Simulation summary

Mg2LaNi9 (space group R-3m) (+1% biaxial strain in the (0001) plane) was studied in DFT (PBEsol), where its density of states within about 0.4 eV of the Fermi level equals 1.033 states/eV per atom, its spin polarisation near the Fermi level equals -23.44 %, its largest spin moment on one atom equals 0.281 μB, its energy relative to the unstrained cell equals 1.958 meV/atom and its mean in-plane stress, positive in tension equals 2.600 GPa.
In experiments on HgSe (F-43m), the volume is 28.07 Å³/atom (diffraction). wurtzite HgSe was studied in rVV10, where its volume equals 31 Å³/atom.
In the lab, Al2Cu (Al2Cu type, I4/mcm) shows a band gap of 0 eV (a metal, no gap). Within DFT (PBE), Al2Cu (space group C2/m, #12) is found to have a theoretical band gap of 0.0 eV.
Measurements on unstrained FeCoPtNi (alloy, Fm-3m) find a saturation moment per atom of 1.452 μB (50 K, isothermal magnetization). FeCoPtNi (space group Pmmm, #47) (+2.4% biaxial strain in the (010) plane, other dimensions held) was studied in DFT-LDA, where its net moment equals 1.4 μB/atom.
In the lab, NiO (Fm-3m) shows a volume of 9.11 Å³/atom (diffraction). Within DFT (PBE), rock salt NiO (remark: doubtful) is found to have a volume of 9 Å³/atom.
Au2Ni3Sn2 (space group Cm, #8) was studied in DFT (PBE), where its density of states within about 0.2 eV of the Fermi level equals 0.652 states/eV per atom.
SnCuPF (space group P4/mmm) was studied in DFT (PBE), where its volume equals 18 Å³/atom.
Within PET-OMAD-S (machine-learned potential), SnWS4 (space group Imma, #74) (+1.5% biaxial strain in the (001) plane) is found to have a volume of 23 Å³/atom.
SnTeSeO8 (space group P3m1) (on the lattice of SnMoTeO8) was studied in PBE+D3(BJ), where its mean electron mass equals 0.34 m_e.
CoPtNi2Si4 (space group Pm, #6) was studied in DFT (PBE), where its density of states within about 0.2 eV of the Fermi level equals 0.287 states/eV per atom.
Within PET-MAD-S 1.6 (machine-learned potential), scheelite SrWO4 (space group I41/a, #88) (+1.2% uniaxial strain along [001]) is found to have a volume of 15 Å³/atom.
Within DFT (PBE), Nb3Ru2Al7 (space group Fmmm) (remark: doubtful: it includes the strain energy of another functional's geometry) is found to have an energy of formation of -0.2 eV/atom.
Experiment gives unstrained InSe (rhombohedral, R3m) a smallest direct gap of 1.35 eV. 3R-InSe (-2% uniaxial strain along [0001]) was studied in DFT-LDA (remark: doubtful: the gap is so narrow that the bands may be crossed or inverted), where its theoretical smallest direct gap equals 0.135 eV.
Bi2GaInSe6 (space group P-6m2, #187) was studied in MACE-MPA-0 (machine-learned potential), where its energy of formation equals -0.4 eV/atom.
Within PET-OMat-S (machine-learned potential), BAl4As3Sb2 (space group R3m, #160) (remark: without LO-TO splitting) is found to have a top optical phonon of 593 cm-1.
SnGe2SiO8 (space group P2/m, #10) (+1% biaxial strain in the (001) plane, other dimensions held) was studied in PBE+D3(BJ), where its theoretical smallest direct gap equals 1.323 eV.
Within DFT (PBEsol), RuCd2Al (space group Pm, #6) is found to have a volume of 19 Å³/atom.
Within rVV10, PdSeS (space group P21/c, #14) (-1% uniaxial strain along [001]) is found to have a lattice constant a of 5.742 Å, a lattice constant b of 5.833 Å, a lattice constant c of 7.581 Å, a density of 5.690 g/cm³, a mean distance to the nearest neighbour of 2.324 Å and a shortest distance from S to its first shell of neighbours of 2.137 Å.
Na2Nb2O3S3 (space group R3, #146) was studied in DFT (r2SCAN), where its hole mass (harmonic mean over directions) equals 0.887 m_e.
Ca2CoNi6P4 (space group Pmn21, #31) was studied in DFT (PBE), where its energy of formation equals -0.7 eV/atom.
Within GW (G0W0 from PBEsol), Mg2SiGeO6 (space group R3) is found to have a theoretical band gap of 6.9 eV.
Mo3CrN4 (space group P2/m, #10) was studied in DFT (PBEsol) (remark: doubtful), where its shortest distance from Mo to its first shell of neighbours equals 2.104 Å and its longest distance from Mo to its first shell of neighbours equals 2.187 Å.
Within DFT-LDA, ZnBi (space group Pbca) (+1.5% biaxial strain in the (001) plane) is found to have a density of states within about 0.4 eV of the Fermi level of 0.128 states/eV per atom, an energy relative to the unstrained cell of 3.296 meV/atom and a mean in-plane stress, positive in tension of 1.287 GPa.
Within WC, cubic RbNbO3 (remark: doubtful) is found to have a hole mass (harmonic mean over directions) of 1.420 m_e.